{"formula": "Zn4Si3GeO12", "sg": "P-1", "xc": "rigid-ion Morse (force field)", "average volume per atom [Å³/atom]": 9}
{"formula": "rhombohedral BaSn", "sg": "R-3m, rhombohedral", "xc": "r²SCAN", "average volume per atom [Å³/atom]": 42, "experimental value": "BaSn (Cmcm): volume = 38.53 Å³/atom (diffraction)"}
{"formula": "cubic Mo2AuSe4", "sg": "Fd-3m, cubic", "xc": "r²SCAN", "remark": "not the ground state", "average volume per atom [Å³/atom]": 23}
{"formula": "tetragonal NbW2CrN2", "sg": "P4mm, tetragonal", "xc": "r²SCAN", "average volume per atom [Å³/atom]": 12}
{"formula": "tetragonal CaFe2Si2", "sg": "I4/mmm, tetragonal", "case": "P = 2 GPa", "xc": "MS0", "average volume per atom [Å³/atom]": 15}
{"formula": "orthorhombic SnSeTe", "sg": "Immm, orthorhombic", "case": "P = 4.5 GPa", "xc": "HSE06+D3(BJ)", "average volume per atom [Å³/atom]": 29}
{"formula": "orthorhombic TaW7", "sg": "Cmmm, orthorhombic", "xc": "HSE", "average volume per atom [Å³/atom]": 16}
{"formula": "hexagonal Na2CO3", "case": "biaxially strained by -0.5% in the (0001) plane", "xc": "GGA-PBEsol", "average volume per atom [Å³/atom]": 12, "experimental value": "unstrained Na2CO3 (C2/m): volume = 11.39 Å³/atom (110 K, diffraction)"}
{"formula": "monoclinic C2As2F12N2Te4", "sg": "P2_1/c, monoclinic", "case": "P = 0.5 GPa", "xc": "PET-OMat-S+D3(BJ) (machine-learned potential)", "average volume per atom [Å³/atom]": 18}
{"formula": "Heusler NbCo2Al", "sg": "Fm-3m, cubic", "case": "-0.5% axial strain in the [001] direction", "xc": "PET-OMat-S (machine-learned potential)", "average volume per atom [Å³/atom]": 13}
{"formula": "UCuAs2", "sg": "P4/nmm", "xc": "SevenNet-0 (machine-learned potential)", "average volume per atom [Å³/atom]": 19}
{"formula": "orthorhombic Sr2Ta2O7", "sg": "Cmc2_1, orthorhombic", "case": "biaxially strained by +1% in the (001) plane", "xc": "GGA-PBEsol", "average volume per atom [Å³/atom]": 14, "experimental value": "unstrained Sr2Ta2O7 (Cmc21): volume = 13.84 Å³/atom (diffraction)"}
{"formula": "LiBiOSe", "sg": "P4/nmm", "xc": "SevenNet-l3i5 (machine-learned potential)", "average volume per atom [Å³/atom]": 18}
{"formula": "orthorhombic Mo2ZrVSe8", "sg": "Pmm2, orthorhombic", "xc": "rVV10", "average volume per atom [Å³/atom]": 22}
{"formula": "Hf2Co6B", "sg": "Fm-3m", "case": "+1.5% biaxial strain in the (001) plane", "xc": "WC", "average volume per atom [Å³/atom]": 12}
{"formula": "rhombohedral Pb4SiC5", "sg": "R3m, rhombohedral", "xc": "rev-vdW-DF2", "average volume per atom [Å³/atom]": 18}
{"formula": "trigonal Nb3Co8Ag", "sg": "P3m1, trigonal", "case": "P = 12 GPa", "xc": "PET-OMat-S (machine-learned potential)", "average volume per atom [Å³/atom]": 12}
{"formula": "orthorhombic Pt5Al6", "sg": "Immm, orthorhombic", "xc": "GGA-PBEsol", "average volume per atom [Å³/atom]": 15}
{"formula": "orthorhombic ordered In0.5Ga0.25Al0.25Sb", "sg": "Amm2, orthorhombic", "case": "biaxially strained by +1% in the (001) plane", "xc": "vdW-DF-C09", "average volume per atom [Å³/atom]": 33}
{"formula": "triclinic C6H4ClNO2", "sg": "P-1, triclinic", "case": "P = 1.5 GPa", "xc": "r2SCAN+D3(BJ)-ATM", "average volume per atom [Å³/atom]": 10, "experimental value": "C6H4ClNO2 (P-1) at ambient pressure: volume = 11.01 Å³/atom (90 K, diffraction)"}
{"formula": "monoclinic HfSi4C4Sn", "sg": "Cm, monoclinic", "case": "biaxially strained by -3% in the (001) plane", "xc": "GAM", "average volume per atom [Å³/atom]": 13}
{"formula": "cubic Ti3Cu", "sg": "Pm-3m, cubic", "xc": "r²SCAN", "average volume per atom [Å³/atom]": 16, "experimental value": "Ti3Cu (P4/mmm): volume = 15.53 Å³/atom (diffraction)"}
{"formula": "CsAgZnSe2", "sg": "Cmme", "xc": "r2SCAN+D4", "average volume per atom [Å³/atom]": 29}
{"formula": "famatinite Cu3SbS4", "sg": "I-42m, tetragonal", "xc": "PET-MAD-S 1.6 (machine-learned potential)", "average volume per atom [Å³/atom]": 19, "experimental value": "volume = 19.49 Å³/atom (diffraction)"}